Calculated properties

Crystal & Symmetry & System & Method & Result & experiment \\
\hline
trigonal GeSiAs$_2$ & P3m1 & temperature: 300 & r²SCAN+D4 & max. principal κ$_L$ (300 K, BTE, r2SCAN) 58.70 W/m-K; r2SCAN-BTE orientationally averaged lattice thermal conductivity at room temperature in the isotopically pure limit 41.77 W/m-K; four-phonon contribution to the total scattering rate of heat-carrying phonons at room temperature (BTE, r2SCAN) 7.8 %; r2SCAN BTE mean free path Λ$_{50}$ at 50% thermal conductivity accumulation at room temperature 193.8 nm; aa component of the lattice thermal conductivity tensor at room temperature (BTE with r2SCAN force constants) 58.70 W/m-K; lattice thermal cond. κ$_{latt}$ ∥ b (T = 300 K, r2SCAN, Boltzmann eq.) 58.70 W/m-K & - \\
chalcopyrite BeSnAs2 & I-42d & temperature: 300 & r²SCAN+rVV10 & max. principal κ$_L$ (300 K, BTE, r2SCAN) 26.26 W/m-K; r2SCAN-BTE orientationally averaged lattice thermal conductivity at room temperature in the isotopically pure limit 26.79 W/m-K; four-phonon contribution to the total scattering rate of heat-carrying phonons at room temperature (BTE, r2SCAN) 7.8 %; r2SCAN BTE mean free path Λ$_{50}$ at 50% thermal conductivity accumulation at room temperature 239.1 nm; aa component of the lattice thermal conductivity tensor at room temperature (BTE with r2SCAN force constants) 26.26 W/m-K; lattice thermal cond. κ$_{latt}$ ∥ b (T = 300 K, r2SCAN, Boltzmann eq.) 26.26 W/m-K & - \\
Ga1 Rb1 Si7 Te12 & P1 & temperature: 300 & r²SCAN & max. principal κ$_L$ (300 K, BTE, r2SCAN) 0.27 W/m-K; r2SCAN-BTE orientationally averaged lattice thermal conductivity at room temperature in the isotopically pure limit 0.24 W/m-K; four-phonon contribution to the total scattering rate of heat-carrying phonons at room temperature (BTE, r2SCAN) 28.6 %; r2SCAN BTE mean free path Λ$_{50}$ at 50% thermal conductivity accumulation at room temperature 13.4 nm; aa component of the lattice thermal conductivity tensor at room temperature (BTE with r2SCAN force constants) 0.22 W/m-K; lattice thermal cond. κ$_{latt}$ ∥ b (T = 300 K, r2SCAN, Boltzmann eq.) 0.24 W/m-K & - \\
hollandite TiO$_2$ & - & temperature: 300 & r²SCAN & max. principal κ$_L$ (300 K, BTE, r2SCAN) 8.94 W/m-K; r2SCAN-BTE orientationally averaged lattice thermal conductivity at room temperature in the isotopically pure limit 5.65 W/m-K; four-phonon contribution to the total scattering rate of heat-carrying phonons at room temperature (BTE, r2SCAN) 12.5 %; r2SCAN BTE mean free path Λ$_{50}$ at 50% thermal conductivity accumulation at room temperature 33.1 nm; aa component of the lattice thermal conductivity tensor at room temperature (BTE with r2SCAN force constants) 3.98 W/m-K; lattice thermal cond. κ$_{latt}$ ∥ b (T = 300 K, r2SCAN, Boltzmann eq.) 3.98 W/m-K & TiO2 (P42/mnm): thermal conductivity = 6.5 W/(m K) (in the basal plane, 295 K, time-domain thermoreflectance) \\
cubic K$_3$In$_3$Ge$_{12}$Si$_8$ & Pm$\bar{3}$n & temperature: 300 & r²SCAN & max. principal κ$_L$ (300 K, BTE, r2SCAN) 4.37 W/m-K; r2SCAN-BTE orientationally averaged lattice thermal conductivity at room temperature in the isotopically pure limit 4.45 W/m-K; 4ph share of heat-carrying phonon scattering at room temperature in r2SCAN 12 %; r2SCAN BTE mean free path Λ$_{50}$ at 50% thermal conductivity accumulation at room temperature 132.3 nm; aa component of the lattice thermal conductivity tensor at room temperature (BTE with r2SCAN force constants) 4.37 W/m-K; lattice thermal cond. κ$_{latt}$ ∥ b (T = 300 K, r2SCAN, Boltzmann eq.) 4.37 W/m-K & - \\
SnO2 & C2/m & temperature: 300 & r²SCAN & max. principal κ$_L$ (300 K, BTE, r2SCAN) 43.13 W/m-K; r2SCAN-BTE orientationally averaged lattice thermal conductivity at room temperature in the isotopically pure limit 27.42 W/m-K; four-phonon contribution to the total scattering rate of heat-carrying phonons at room temperature (BTE, r2SCAN) 4.0 %; r2SCAN BTE mean free path Λ$_{50}$ at 50% thermal conductivity accumulation at room temperature 83.8 nm; aa component of the lattice thermal conductivity tensor at room temperature (BTE with r2SCAN force constants) 16.87 W/m-K; lattice thermal cond. κ$_{latt}$ ∥ b (T = 300 K, r2SCAN, Boltzmann eq.) 43.13 W/m-K & SnO2 (rutile, P42/mnm): thermal conductivity = 55 W/(m K) (in the basal plane) \\
rhombohedral Cs$_2$Cd(SeO$_3$)$_2$ & R$\bar{3}$m & temperature: 300 & r²SCAN & max. principal κ$_L$ (300 K, BTE, r2SCAN) 1.54 W/m-K; r2SCAN-BTE orientationally averaged lattice thermal conductivity at room temperature in the isotopically pure limit 1.30 W/m-K; four-phonon contribution to the total scattering rate of heat-carrying phonons at room temperature (BTE, r2SCAN) 14.0 %; r2SCAN BTE mean free path Λ$_{50}$ at 50% thermal conductivity accumulation at room temperature 9.7 nm; aa component of the lattice thermal conductivity tensor at room temperature (BTE with r2SCAN force constants) 1.54 W/m-K; lattice thermal cond. κ$_{latt}$ ∥ b (T = 300 K, r2SCAN, Boltzmann eq.) 1.54 W/m-K & - \\
monoclinic Lu$_5$YN$_6$ & C2/m & temperature: 300, grain: 50 & r²SCAN & max. principal κ$_L$ (300 K, BTE, r2SCAN) 15.43 W/m-K; r2SCAN-BTE orientationally averaged lattice thermal conductivity at room temperature in the isotopically pure limit 14.67 W/m-K; four-phonon contribution to the total scattering rate of heat-carrying phonons at room temperature (BTE, r2SCAN) 9.0 %; r2SCAN BTE mean free path Λ$_{50}$ at 50% thermal conductivity accumulation at room temperature 80.5 nm; aa component of the lattice thermal conductivity tensor at room temperature (BTE with r2SCAN force constants) 15.41 W/m-K; lattice thermal cond. κ$_{latt}$ ∥ b (T = 300 K, r2SCAN, Boltzmann eq.) 13.56 W/m-K & - \\
Mg5SeS4 & R3m & temperature: 300, grain: 20 & r²SCAN & max. principal κ$_L$ (300 K, BTE, r2SCAN) 23.41 W/m-K; r2SCAN-BTE orientationally averaged lattice thermal conductivity at room temperature in the isotopically pure limit 20.06 W/m-K; four-phonon contribution to the total scattering rate of heat-carrying phonons at room temperature (BTE, r2SCAN) 10.8 %; r2SCAN BTE mean free path Λ$_{50}$ at 50% thermal conductivity accumulation at room temperature 49.1 nm; aa component of the lattice thermal conductivity tensor at room temperature (BTE with r2SCAN force constants) 23.41 W/m-K; lattice thermal cond. κ$_{latt}$ ∥ b (T = 300 K, r2SCAN, Boltzmann eq.) 23.41 W/m-K & - \\
triclinic Hg$_4$As$_3$P$_5$ & P1 & - & r²SCAN+rVV10 & max. principal κ$_L$ (300 K, BTE, r2SCAN) 1.54 W/m-K & - \\
tetragonal Be$_2$SiO$_4$ & I$\bar{4}$ & temperature: 300 & r²SCAN & max. principal κ$_L$ (300 K, BTE, r2SCAN) 85.83 W/m-K; r2SCAN-BTE orientationally averaged lattice thermal conductivity at room temperature in the isotopically pure limit 84.08 W/m-K; four-phonon contribution to the total scattering rate of heat-carrying phonons at room temperature (BTE, r2SCAN) 1.6 %; r2SCAN BTE mean free path Λ$_{50}$ at 50% thermal conductivity accumulation at room temperature 98.2 nm; aa component of the lattice thermal conductivity tensor at room temperature (BTE with r2SCAN force constants) 85.83 W/m-K; lattice thermal cond. κ$_{latt}$ ∥ b (T = 300 K, r2SCAN, Boltzmann eq.) 85.83 W/m-K & - \\
Ca2CdBi2 & Pnma & - & r²SCAN+rVV10 & max. principal κ$_L$ (300 K, BTE, r2SCAN) 0.99 W/m-K & - \\
orthorhombic LaCd$_2$ZnP$_3$ & Cmcm & temperature: 300 & r²SCAN & max. principal κ$_L$ (300 K, BTE, r2SCAN) 6.74 W/m-K; r2SCAN-BTE orientationally averaged lattice thermal conductivity at room temperature in the isotopically pure limit 4.99 W/m-K; four-phonon contribution to the total scattering rate of heat-carrying phonons at room temperature (BTE, r2SCAN) 7.7 %; r2SCAN BTE mean free path Λ$_{50}$ at 50% thermal conductivity accumulation at room temperature 25.4 nm; aa component of the lattice thermal conductivity tensor at room temperature (BTE with r2SCAN force constants) 6.74 W/m-K; lattice thermal cond. κ$_{latt}$ ∥ b (T = 300 K, r2SCAN, Boltzmann eq.) 6.68 W/m-K & - \\
orthorhombic GeAsSe & Pnna & - & r²SCAN+rVV10 & max. principal κ$_L$ (300 K, BTE, r2SCAN) 5.24 W/m-K & - \\
monoclinic Te$_8$S & C2 & temperature: 300 & r²SCAN+rVV10 & max. principal κ$_L$ (300 K, BTE, r2SCAN) 1.53 W/m-K; r2SCAN-BTE orientationally averaged lattice thermal conductivity at room temperature in the isotopically pure limit 1.03 W/m-K; four-phonon contribution to the total scattering rate of heat-carrying phonons at room temperature (BTE, r2SCAN) 10.2 %; r2SCAN BTE mean free path Λ$_{50}$ at 50% thermal conductivity accumulation at room temperature 17.8 nm; aa component of the lattice thermal conductivity tensor at room temperature (BTE with r2SCAN force constants) 0.91 W/m-K; lattice thermal cond. κ$_{latt}$ ∥ b (T = 300 K, r2SCAN, Boltzmann eq.) 0.84 W/m-K & - \\
hexagonal ThNiSn & P6$_3$mc & - & r²SCAN & max. principal κ$_L$ (300 K, BTE, r2SCAN) 2.41 W/m-K & - \\